Net moment, by material and method

GdNi2B2C (I4/mmm)
- calculated, rSCAN: 1.202 μB/atom
- calculated, HSE06: 1.272 μB/atom
- calculated, r²SCAN: 1.213 μB/atom
- calculated, PBEsol+U: 1.19 μB/atom
- calculated, GGA-PBE: 1.171 μB/atom
- calculated, LDA: 1.159 μB/atom
- calculated, GGA-PBEsol: 1.167 μB/atom
- calculated, PBEsol+SOC: 1.158 μB/atom
- experiment: 1.2 μB (saturation moment per atom, single crystal, in a saturating field, 1.5 K, extraction magnetometry)

GdRh3B2 (P6/mmm)
- calculated, r2SCAN+rVV10: 1.213 μB/atom
- calculated, GGA-PBE: 1.173 μB/atom
- calculated, r²SCAN: 1.213 μB/atom
- experiment: 1.283 μB (saturation moment per atom)

AlB2-type MnB2
- calculated, HSE06: 0 μB/atom
- calculated, MS2: 0 μB/atom
- calculated, LDA: 0 μB/atom
- calculated, GGA-PBE: 0 μB/atom
- calculated, GGA-PBEsol: 0 μB/atom
- calculated, HISS: 0 μB/atom
- calculated, r2SCAN+rVV10: 0 μB/atom
- calculated, r²SCAN: 0 μB/atom
- experiment: 0.0833 μB (saturation moment per atom, AlB2 type, bulk magnetic measurements)
- experiment: 0.19 μB (saturation moment per atom, per Mn atom, corrected for Mn3B4 impurity)
- experiment: 0.0633 μB (saturation moment per atom, AlB2 type)

CrFeCoGa (F-43m)
- calculated, vdW-DF: 0.502 μB/atom
- calculated, GGA-PBEsol: 0.503 μB/atom
- calculated, HISS: 1.454 μB/atom
- calculated, TASK: 1.402 μB/atom
- experiment: 0.5175 μB (saturation moment per atom, cubic quaternary Heusler, LiMgPdSn type, 8 K, magnetisation isotherm)

rock-salt GdN
- calculated, HSE06: 3.5 μB/atom
- calculated, GGA-PBEsol: 3.499 μB/atom
- calculated, r2SCAN+D4: 3.5 μB/atom
- calculated, LDA: 3.497 μB/atom
- calculated, rVV10: 3.5 μB/atom
- calculated, HSE06+D3(BJ): 3.5 μB/atom
- calculated, vdW-DF3-opt2: 3.5 μB/atom
- calculated, PBE0: 3.5 μB/atom
- experiment: 3.3 μB (saturation moment per atom, 0 K)
- experiment: 3.5 μB (saturation moment per atom)

USSe (Pnma)
- calculated, HSE06: 0.667 μB/atom
- calculated, HSE12s: 0.667 μB/atom
- calculated, GGA-PBEsol: 0.659 μB/atom
- calculated, r2SCAN+SOC: 0.636 μB/atom
- calculated, GGA-PBE: 0.667 μB/atom
- calculated, r²SCAN: 0.667 μB/atom
- calculated, PBEsol+SOC: 0.519 μB/atom
- calculated, rVV10: 0.667 μB/atom
- experiment: 0.5 μB (saturation moment per atom, magnetisation)
- experiment: 0.333 μB (saturation moment per atom, PbCl2 type)

Mn2CoIn (F-43m)
- calculated, GAM: 0.137 μB/atom
- experiment: 0.475 μB (saturation moment per atom, polycrystal, 5 K, SQUID)

C15 EuPd2
- calculated, r²SCAN: 2.353 μB/atom
- calculated, GGA-PBEsol: 2.325 μB/atom
- calculated, r2SCAN+rVV10: 2.354 μB/atom
- calculated, GGA-PBE: 2.327 μB/atom
- experiment: 2.33 μB/atom (by magnetisation measurements, on a single crystal)